{"compound": "double perovskite Sr2AlTaO6", "method": "r²SCAN", "ρ [g/cm³]": 6.74, "formation energy with respect to competing phases [meV per atom]": -55, "cohesive energy [eV per atom]": 6.59}
{"compound": "Cs2CdGeTe4", "space_group": "#70", "method": "r2SCAN+rVV10", "modulus of elasticity in shear [GPa]": 6, "tensile modulus [GPa]": 16}
{"compound": "PtSiS", "space_group": "#198", "system": "temperature: 300, doping: 20", "method": "scattering in proportion to the density of states in r2SCAN with spin-orbit coupling", "thermopower at 300 K for electron doping of 10²⁰ cm⁻³ in the DOS scattering model [uV/K]": -292, "S (p = 10²⁰ cm⁻³, T = 300 K, τ⁻¹ ∝ DOS) [uV/K]": 105}
{"compound": "HfCu", "space_group": "#129", "method": "r2SCAN, quasi-harmonic to first order", "direction-averaged linear expansion coefficient αL(300 K) computed with the r2SCAN functional [ppm/°C]": 9.6, "r²SCAN mean coefficient of linear thermal expansion (CLTE) between 300 and 1000 K [ppm/°C]": 10.0, "Grüneisen γ (300 K, r²SCAN)": 1.59, "(∂P/∂T)_V at 300 K (r2SCAN) [MPa/K]": 3.86}
{"compound": "MgBeC", "space_group": "#129", "system": "temperature: 300, mass of: Mg, mass: 1.0", "method": "Boltzmann equation in r2SCAN+rVV10, with Mg's mass set to 1", "average lattice thermal conductivity at 300 K (BTE, r2SCAN) with the atomic mass of one element changed [W/(m K)]": 52.73, "r2SCAN Boltzmann-transport lattice thermal conductivity κl along the best-conducting direction at 300 K after mass substitution on one element [W/(m K)]": 66.25, "lattice thermal conductivity along the least conductive direction at 300 K (BTE, r2SCAN, one element's atomic mass modified) [W/(m K)]": 25.70, "ratio of κph along the most conductive direction to that along the least conductive at 300 K with one element assigned a different mass (Boltzmann transport, r²SCAN meta-GGA)": 2.58, "r2SCAN BTE isotope-pure κph at T = 300 K, averaged over directions, with one element assigned a different mass [W/(m K)]": 53.65, "mean relative phonon linewidth at 300 K (BTE, r2SCAN, one element's mass changed) [%]": 0.41}
{"compound": "BaGeO3", "space_group": "P63cm", "method": "HSE06", "formation energy per atom [eV per atom]": -2.24}
{"compound": "Tl2ReTcS4", "space_group": "#1", "method": "r2SCAN+rVV10", "K0 [GPa]": 38}
{"compound": "In3TaSe4", "space_group": "#217", "method": "r2SCAN+rVV10", "ρ [g/cm³]": 5.93, "formation energy with respect to competing phases [meV per atom]": 168, "cohesive energy [eV per atom]": 3.92}
{"compound": "MnSi4P5", "space_group": "#1", "method": "HSE06", "computed band gap [eV]": 1.03}
{"compound": "LuNi2B2C", "space_group": "I4/mmm", "method": "linear response in PBEsol", "electron-phonon coupling strength": 0.82, "observed": "electron–phonon coupling constant 1.14 (single crystal, by McMillan's formula, from Tc and the Debye temperature)"}
{"compound": "Na3P", "space_group": "#225", "method": "r²SCAN", "total magnetic moment per atom [Bohr magnetons per atom]": 0.00}
{"compound": "Sc8Co7Rh", "space_group": "#221", "system": "(221) surface plane", "method": "r²SCAN", "surface energy γ [J/m^2]": 2.06}
{"compound": "Ac2BiO2", "space_group": "#63", "method": "r2SCAN+rVV10", "ρ [g/cm³]": 8.97, "cohesive energy [eV per atom]": 6.08, "DOS(EF) [per eV per atom]": 0.039}
{"compound": "Zn2BiSb3", "space_group": "P41", "method": "r2SCAN+rVV10", "K0 [GPa]": 44}
{"compound": "CaZnGaAs2", "space_group": "#166", "method": "r²SCAN", "modulus of elasticity in shear [GPa]": 42, "tensile modulus [GPa]": 103}
{"compound": "Mg3Ge2", "space_group": "#167", "method": "r²SCAN", "total magnetic moment per atom [Bohr magnetons per atom]": 0.00}
{"compound": "CrHf2Ge2TaN8", "space_group": "#17", "method": "r²SCAN", "largest site-resolved magnetic moment [Bohr magnetons]": 2.29, "saturation magnetization [T]": 0.00, "energy gain of the FM state over the most stable alternative spin configuration [meV per magnetic atom]": -25}
{"compound": "NiCu7", "space_group": "#225", "method": "r²SCAN", "ρ [g/cm³]": 9.24, "formation energy with respect to competing phases [meV per atom]": 5, "DOS(EF) [per eV per atom]": 0.30}
{"compound": "HgTe2", "space_group": "#205", "system": "(100) surface plane", "method": "r2SCAN+rVV10", "WF [eV]": 4.73}
{"compound": "BaPbLa2Ga2O8", "space_group": "#4", "method": "r²SCAN", "modulus of elasticity in shear [GPa]": 46, "tensile modulus [GPa]": 119}
{"compound": "CrN2", "space_group": "P-6m2", "method": "TASK", "computed Eg^dir − Eg (TASK) [eV]": 0.37}
{"compound": "Ca2Sc7Ni6Bi7Te2", "space_group": "#119", "system": "spin polarization neglected", "method": "r²SCAN", "formation energy per atom [eV per atom]": -0.90}
{"compound": "Mg2RhPdIn2", "space_group": "#115", "system": "(101) surface plane", "method": "r²SCAN", "surface energy γ [J/m^2]": 1.18}
{"compound": "Li5MgAlSi", "space_group": "R3m", "method": "r²SCAN", "total magnetic moment per atom [Bohr magnetons per atom]": 0.00}
{"compound": "HgIn2S3I2", "space_group": "#5", "method": "r2SCAN+rVV10", "total magnetic moment per atom [Bohr magnetons per atom]": 0.00}
{"compound": "K2Se5", "space_group": "#63", "method": "r2SCAN+rVV10", "modulus of elasticity in shear [GPa]": 12, "tensile modulus [GPa]": 31}
{"compound": "LaHfN2", "space_group": "#227", "method": "r²SCAN", "formation energy per atom [eV per atom]": -1.73}
{"compound": "Co17P8", "space_group": "Fm-3m", "method": "r²SCAN", "remark": "the magnetic order is undecided", "total magnetic moment per atom [Bohr magnetons per atom]": 0.00}
{"compound": "Pt2ZrO4", "space_group": "#88", "method": "r²SCAN", "total magnetic moment per atom [Bohr magnetons per atom]": 0.00}
{"compound": "(As2)(S6)2(As4O6)2", "space_group": "#166", "system": "(10-17) surface plane", "method": "r2SCAN+rVV10", "surface energy γ [J/m^2]": 0.05}
{"compound": "Hf2(CN2)F6", "space_group": "#132", "method": "r2SCANh", "computed band gap [eV]": 3.92}
{"compound": "YbMg5Pd", "space_group": "#63", "method": "PBEsol", "total magnetic moment per atom [Bohr magnetons per atom]": 0.00}